| formula | space group | case | functional | remark | result | measured |
|---|---|---|---|---|---|---|
| layered hexagonal phase of GaN containing zinc at 8.33% and silicon at 8.33% of the cation sites, constrained to stay flat | - | unstressed, disorder represented by a single Ga40Zn4Si4N48 quasirandom cell | PBEsol | not checked against measurements | unit-cell parameter a 3.297 Å; c lattice parameter 4.668 Å | - |
| layered hexagonal (held flat) AlN with Y on 16.7% of the cation sites | - | clamped to the wurtzite phase's (0001) plane at -3% biaxial strain, one quasi-random Al40Y8N48 cell | LDA | not checked against measurements | unit-cell parameter a 3.109 Å; c lattice parameter 5.460 Å | - |
| wurtzite AlN with Si on 6.25% of the cation sites and compensating vacancies on 2.08% of the cation sites | - | stress-free, one quasi-random Al44Si3N48 cell | HSE06 | not checked against measurements | unit-cell parameter a 3.096 Å; c lattice parameter 4.961 Å | - |
| Ti-doped polar orthorhombic Hf0.5Zr0.5O2 (Pca2₁) with Ti on 6.25% of cation sites | - | (111) thin film under 0% biaxial strain, one quasirandom Hf15Zr15Ti2O64 supercell | r²SCAN+rVV10 | not checked against measurements | unit-cell parameter a 5.244 Å; b lattice parameter 5.018 Å; c lattice parameter 5.047 Å | - |
| wurtzite AlN alloyed with Mg and Sn at 8.33% and 8.33% of the cation sites, respectively | - | unstressed, disorder represented by a single Al40Mg4Sn4N48 quasirandom cell | PBEsol | not checked against measurements | unit-cell parameter a 3.166 Å; c lattice parameter 5.056 Å | - |
| polar orthorhombic (Pca21) HfO2 with Sm on 6.25% of the cation sites and compensating vacancies on 1.56% of the O sites | - | unstressed, disorder represented by a single Hf30Sm2O63 quasirandom cell | r2SCAN | not checked against measurements | unit-cell parameter a 5.271 Å; b lattice parameter 5.052 Å; c lattice parameter 5.095 Å | - |
| polar orthorhombic (Pca21) ZrO2 | - | (011) film at 0% biaxial strain | r²SCAN+rVV10 | not checked against measurements | unit-cell parameter a 5.271 Å; b lattice parameter 5.061 Å; c lattice parameter 5.083 Å | - |
| LaPdIn2 | Cmcm, no. 63 | axes a < c < b | r2SCAN | - | a-axis lattice constant 4.678 Å; b lattice parameter 10.830 Å; unit-cell parameter c 7.533 Å | a = 4.638, b = 10.743, c = 7.464 Å (X-ray diffraction, on the paper's own axes) |
| polar orthorhombic (Pca21) ZrO2 with Ga on 6.25% of the cation sites and compensating vacancies on 1.56% of the O sites | - | (001) film at -3% biaxial strain, one quasi-random Zr30Ga2O63 cell | r²SCAN+rVV10 | not checked against measurements | unit-cell parameter a 5.103 Å; b lattice parameter 4.899 Å; c lattice parameter 5.178 Å | - |
| polar orthorhombic (Pca21) ZrO2 with Al on 3.12% of the cation sites and Ta on 3.12% of the cation sites | - | stress-free, one quasi-random Zr30AlTaO64 cell | PBEsol | not checked against measurements | unit-cell parameter a 5.255 Å; b lattice parameter 5.033 Å; c lattice parameter 5.058 Å | - |
| rock salt AlN with Mg on 8.33% of the cation sites and Ta on 4.17% of the cation sites | - | stress-free, one quasi-random Al42Mg4Ta2N48 cell | r2SCAN | not checked against measurements | unit-cell parameter a 4.087 Å | - |
| h-BN-like GaN with 8.33% Gd substitution on the cation sublattice, layers constrained to be planar | - | lattice-matched in plane to wurtzite (0001), biaxially strained by -1%, one SQS supercell (Ga44Gd4N48) | r²SCAN+rVV10 | not checked against measurements | unit-cell parameter a 3.203 Å; c lattice parameter 5.338 Å | - |
| gadolinium- and silicon-doped Pca2_1 Hf0.5Zr0.5O2 with the two dopants on 12.5% and 6.25% of the cation sites respectively and 3.12% of the O sites vacant for charge compensation | - | unstressed, disorder represented by a single Hf13Zr13Gd4Si2O62 quasirandom cell | r2SCAN | not checked against measurements; a more distorted form of the stress-free polar phase is lower | unit-cell parameter a 5.270 Å; b lattice parameter 5.099 Å; c lattice parameter 5.128 Å | - |
| Li2AuGe | F-43m, no. 216 | - | PBEsol | - | a-axis lattice constant 6.146 Å | a = 6.17 Å (diffraction) |
| hexagonal RhB | - | - | RPBE | - | a-axis lattice constant 3.3929 Å; unit-cell parameter c 4.1726 Å | a = 3.309, c = 4.224 Å (hexagonal) |
| layered hexagonal phase of GaN containing calcium at 4.17% and hafnium at 4.17% of the cation sites, constrained to stay flat | - | unstressed, disorder represented by a single Ga44Ca2Hf2N48 quasirandom cell | LDA | not checked against measurements | unit-cell parameter a 3.327 Å; c lattice parameter 4.643 Å | - |
| polar orthorhombic (Pca21) ZrO2 with Lu on 12.5% of the cation sites and Nb on 12.5% of the cation sites | - | stress-free, one quasi-random Zr24Lu4Nb4O64 cell | HSE06 | not checked against measurements | unit-cell parameter a 5.280 Å; b lattice parameter 5.059 Å; c lattice parameter 5.091 Å | - |
| wurtzite GaN alloyed with Mg and Hf at 25% and 25% of the cation sites, respectively | - | unstressed, disorder represented by a single Ga24Mg12Hf12N48 quasirandom cell | r2SCAN | not checked against measurements | unit-cell parameter a 3.342 Å; c lattice parameter 5.211 Å | - |
| wurtzite AlN alloyed with Zn and Sn at 12.5% and 12.5% of the cation sites, respectively | - | unstressed, disorder represented by a single Al36Zn6Sn6N48 quasirandom cell | LDA | not checked against measurements | unit-cell parameter a 3.151 Å; c lattice parameter 5.065 Å | - |
| rutile TiO2 with 1 In for Ti and 1 interstitial H in 8 formula units | - | lowest arrangement found, stress-free, space group P1, the ideal rutile cell's axes a ≤ b | PBEsol | not checked against measurements | cell parameter a 4.594 Å; b-axis lattice constant 4.722 Å; unit cell parameter c 2.991 Å; volume per formula unit 32.43 Å3; largest departure of a unit-cell angle from 90° 1.6 deg | - |
| wurtzite Al0.75Sc0.25N doped with 8.33% Lu on the cation sites | - | unstressed, disorder represented by a single Al32Sc12Lu4N48 quasirandom cell | PBEsol | not checked against measurements | unit-cell parameter a 3.281 Å; c lattice parameter 5.003 Å | - |
| zinc-blende Al0.75Sc0.25N co-doped with 2.08% Zn on the cation sublattice and 2.08% O on the anion sublattice | - | unstressed, disorder represented by a single Al35Sc12ZnN47O quasirandom cell | LDA | not checked against measurements | unit-cell parameter a 4.460 Å | - |
| layered Ruddlesden-Popper perovskite Sr5Ti4O13 | - | (001) film at -2% biaxial strain, space group Ccce, the ideal Ruddlesden-Popper cell's axes a ≤ b | r²SCAN+rVV10 | not checked against measurements | cell parameter a 3.815 Å; b-axis lattice constant 3.815 Å; unit cell parameter c 36.449 Å; volume per formula unit 265.23 Å3; ⟨B–X–B⟩ angle (B = octahedral cation, X = bridging anion) 172.2 deg | - |
| Ruddlesden-Popper Sr3Ti2O7 | - | (001) film at -3% biaxial strain, space group Ccce, the ideal Ruddlesden-Popper cell's axes a ≤ b | PBEsol | not checked against measurements | cell parameter a 3.770 Å; b-axis lattice constant 3.770 Å; unit cell parameter c 20.803 Å; volume per formula unit 147.82 Å3; ⟨B–X–B⟩ angle (B = octahedral cation, X = bridging anion) 167.5 deg | - |
| h-BN-like AlN with 50% Sc substitution on the cation sublattice, layers constrained to be planar | - | lattice-matched in plane to wurtzite (0001), biaxially strained by +1%, one SQS supercell (Al24Sc24N48) | r²SCAN+rVV10 | not checked against measurements | unit-cell parameter a 3.418 Å; c lattice parameter 4.422 Å | - |
| rutile polymorph of TiO2 | - | (101) film at +0.5% biaxial strain, space group P21/c, the ideal rutile cell's axes | LDA | not checked against measurements | cell parameter a 4.562 Å; b-axis lattice constant 4.574 Å; unit cell parameter c 2.916 Å; volume per formula unit 30.42 Å3; largest departure of a unit-cell angle from 90° 0.5 deg | - |
| polar orthorhombic (Pca21) Hf0.5Zr0.5O2 with Gd on 3.12% of the cation sites, Ga on 3.12% of the cation sites and compensating vacancies on 1.56% of the O sites | - | stress-free, one quasi-random Hf15Zr15GdGaO63 cell | LDA | not checked against measurements | unit-cell parameter a 5.191 Å; b lattice parameter 5.007 Å; c lattice parameter 5.030 Å | - |
| K4Au7Ge2 | R-3m, no. 166 | - | r2SCAN | - | a (hexagonal axes) 6.506 Å; c_hex 28.047 Å | - |
| wurtzite AlN doped with 25% Sc on the cation sites | - | (0001) thin film under -2% biaxial strain, one quasirandom Al36Sc12N48 supercell | PBEsol | not checked against measurements | unit-cell parameter a 3.162 Å; c lattice parameter 5.095 Å | - |
| Ruddlesden-Popper Ba2HfO4 | - | stress-free, space group I4/mmm, the ideal Ruddlesden-Popper cell's axes a ≤ b | r²SCAN+rVV10 | - | cell parameter a 4.152 Å; b-axis lattice constant 4.152 Å; unit cell parameter c 13.435 Å; volume per formula unit 115.82 Å3 | - |
| (110)-stacked superlattice of SrO and BaO, both in the sodium chloride structure | - | 3 and 1 cation planes in turn, stress-free, space group Pmmm, pseudocubic axes a ≤ b | PBEsol | not checked against measurements | cell parameter a 5.223 Å; b-axis lattice constant 5.223 Å; unit cell parameter c 5.229 Å; volume per formula unit 35.65 Å3; largest departure of a unit-cell angle from 90° 0.3 deg | - |
| B1-phase Ga0.75Sc0.25N with In occupying 2.08% of cation sites | - | unstressed, disorder represented by a single Ga35Sc12InN48 quasirandom cell | r²SCAN+rVV10 | not checked against measurements | unit-cell parameter a 4.299 Å | - |